Simulation summary

DFT-HSE06 gives Hf2ZrVN4 (Pmmm, orthorhombic) an atomic volume of 11.2 Å³ per atom.
DFT-PBEsol gives MoTaNb2W4 (C2/m) an atomic volume of 16.2 Å³ per atom.
DFT-PBEsol predicts that Ca2Pt2In (C2/c, monoclinic) has an atomic volume of 22.1 Å³ per atom.
MACE-MPA-0 (machine-learned potential) gives TiVNbN3 (P3m1, trigonal) an atomic volume of 9.7 Å³ per atom.
MACE-MPA-0 (machine-learned potential) predicts that MgSc2Fe (P4/mmm, tetragonal) has an atomic volume of 19.4 Å³ per atom.
DFT-r2SCAN gives tetragonal U3Si an atomic volume of 18.9 Å³ per atom. Measurements on it find a volume of 19.77 Å³/atom (diffraction).
DFT-r2SCAN predicts that Pb3Sn2HgTe6 (C2/m, monoclinic) has an atomic volume of 32.9 Å³ per atom.
Tersoff (force field) predicts that ordered Ge0.4Si0.6 (Imma, orthorhombic) (+2% biaxial strain in the (010) plane) has an atomic volume of 21.6 Å³ per atom.